First-principles data

We ran rev-vdW-DF2 on PbSb2Si in R3m, rhombohedral (pressurized to 1 GPa) and found that its volume is 29.8 Å³/atom. We ran PET-OMat-S (machine-learned potential) on O8TiV3 in P2/m, monoclinic and found that its volume is 10.4 Å³/atom. We ran r²SCAN+D3(BJ)-ATM on InN5Sc4 in I4/m, tetragonal and found that its volume is 11.5 Å³/atom. When Cs2NbO6Ta in Pmm2, orthorhombic ((001)-plane biaxial strain: -2.4%) is calculated with PBE, the volume is 18.2 Å³/atom. When beta-quartz GeO2 is calculated with MACE-MPA-0 (machine-learned potential), the volume is 16.8 Å³/atom. When GeO2 (P42/mnm) is measured, the volume is 9.21 Å³/atom (diffraction). When AlGaP2 in R3m, rhombohedral (ordered, space group R3m, 25% unlike pairs) is calculated with MACE-MPA-0 (machine-learned potential), the volume is 20.8 Å³/atom. We ran MEAM (force field) on Fe2Mn in Cmmm, orthorhombic ((001)-plane biaxial strain: +1%) and found that its volume is 12.1 Å³/atom. We ran MACE-MPA-0+D3(BJ) (machine-learned potential) on Al2TeSe in R3m and found that its volume is 27.2 Å³/atom.